Simulation summary

Compound  Symmetry  Case  Method  Result  experiment
ScRh2Cd  Fm-3m  (210) surface  r2SCAN meta-GGA  work function Φ 3.93 eV  -
AsCoZr2  #11  -  r2SCAN meta-GGA  B0 138 GPa  -
ordered Ga0.125Al0.875N  #8  Co_Al  the study of a defect (r2SCAN, against HSE06's band edges)  mid-gap defect formation energy in the most favourable chemical-potential limit 2.49 eV  -
AgGaSe4Zn2  #121  -  HSE06 with spin-orbit coupling where it matters, averaged at 300 K, over all directions  avg. mh* at the HSE06 level 0.73 m_e  -
B8GaNi9  #63  -  r2SCAN meta-GGA  elastic shear modulus 98 GPa; Young's modulus 261 GPa  -
melilite-type Ca2O7Si2Zn  -  compare: mixture  RPBE  Eg (RPBE) 4.14 eV  -
ZnAl2Te4  I-4  -  r2SCAN meta-GGA  volume 31.1 Å^3/atom  -
CHf4N3  #166  Cl_i  r2SCAN meta-GGA  difference in total cell magnetic moment (with minus without one interstitial Cl atom) 0.00 μ_B  -
Cl2HLa2N  #72  H_Cl  the study of a defect (r2SCAN, against HSE06's band edges)  mid-gap defect formation energy in the most favourable chemical-potential limit 0.35 eV  -
Ni7Ge  Fm-3m  -  r2SCAN meta-GGA  ΔE for the lowest-energy site swap of two unlike atoms 0.36 eV  -
C4NbZr3  #166  dilute limit of Y doping  r2SCAN meta-GGA  enthalpy of solution of Y -0.59 eV; solution energy of Y referenced to its chemical potential at saturation 0.55 eV; volume change per Y solute atom 8.4 Å^3  -
CuPt2Ti  #139  -  r2SCAN+rVV10  ΔHf -0.82 eV per atom  -
LaHfSbO6  P312  -  HSE06 hybrid DFT  computed minimum vertical gap between the valence and conduction bands 5.30 eV; crystal density 6.86 g/cm^3; energy above the lowest-energy combination of other phases 31 meV atom⁻¹  -
CuAu-ordered copper indium ditelluride  -  -  r2SCAN+rVV10  volume 29.8 Å^3/atom  CuInTe2 (I-42d): volume = 29.33 Å³/atom (diffraction)
X2-scandium monosilicate  -  S_i  r2SCAN, against HSE06's band edges  donor transition level below the conduction band minimum 3.60 eV; acceptor transition level relative to the valence band maximum 4.05 eV; deepest defect transition level, from the nearer of the VBM and CBM 2.82 eV  -
chalcopyrite BeGeP2  -  -  a calculation of effective masses (r2SCAN on HSE06's structure, without spin-orbit coupling)  avg. mh* 0.37 m_e; minimum eigenvalue of the hole effective-mass tensor 0.36 m_e; hole effective mass in the heaviest direction 0.39 m_e; hole density-of-states effective mass 1.02 m_e; vertical energy spacing from the valence band edge to the next band below 0.00 eV; closest approach in energy of the top valence band to the next lower band around the VBM 0.00 eV  -
Ca3Pd6Bi5  Immm  (123) surface  r2SCAN meta-GGA  surface energy per unit area 0.65 J/m^2  -
calcium metagermanate wollastonite  -  -  derived from HSE06, and from the study of self-trapping (r2SCAN, with the carrier's self-interaction removed), with any spin-orbit correction  computed Eg (incl. any SOC shift) − STH level depth 3.39 eV  -
Ba2Cd2Cu2S5  #12  -  r2SCAN+rVV10  crystal density 5.24 g/cm^3; energy above the lowest-energy combination of other phases 3 meV atom⁻¹; E_coh per atom 4.06 eV per atom  -
SrAl4O7 (strontium dialuminate)  #15  -  r2SCAN+rVV10  electron band mass 0.44 m_e  -
half-Heusler BiNiY  -  -  r2SCAN+rVV10  crystal density 8.94 g/cm^3; energy above the lowest-energy combination of other phases 4 meV atom⁻¹; E_coh per atom 4.68 eV per atom  -
CCa4N4  #62  -  r2SCAN+rVV10  volume 15.4 Å^3/atom  -
Al2CNb3  #213  -  GGA-PBEsol  crystal density 6.53 g/cm^3; energy above the lowest-energy combination of other phases -2 meV atom⁻¹; DOS at the Fermi level 0.30 per eV per atom  -
NiSbTe(100) surface  #198  sites: 2  RPA, on RPBE's structures  RPA adsorption energy of CO -0.57 eV  -